* monoclinic SnNa4GeBr2Cl6 (space group Cm, No. 8): r2SCAN+rVV10 volume 26.3 Å³ per atom
* monoclinic V2FeO6 (space group C2/c, No. 15): r2SCAN+U volume 13.7 Å³ per atom
* CaCuP (space group P63/mmc): r2SCAN volume 18.3 Å³ per atom
* trigonal Bi4Hf3CsSb (space group P3m1, No. 156): r2SCAN volume 33.9 Å³ per atom
* cubic CdHg2Er (space group Fm-3m, No. 225): LDA volume 20.8 Å³ per atom
* calcium-ferrite-type CaGa2O4 (space group Pnma, No. 62): PBE0 volume 10.2 Å³ per atom [observed: CaGa2O4 (P21/c): volume = 13.29 Å³/atom (diffraction)]
* hexagonal MoBa3N3 (space group P63/m, No. 176): r2SCAN volume 24.6 Å³ per atom
* As2Se3 (space group Ia-3): r2SCAN+rVV10 volume 27.2 Å³ per atom [observed: As2Se3 (P21/c): volume = 25.93 Å³/atom (diffraction)]
* tetragonal MoTi15N17Br15 (space group P4mm, No. 99): r2SCAN volume 21.6 Å³ per atom
* rhombohedral GaBeNS (space group R3m, No. 160): HSEsol volume 12.4 Å³ per atom
* CaBi2O4 (space group C2/c): r2SCANh volume 17.6 Å³ per atom
* orthorhombic InY3Te2 (space group Immm, No. 71): r2SCAN+rVV10 volume 29.4 Å³ per atom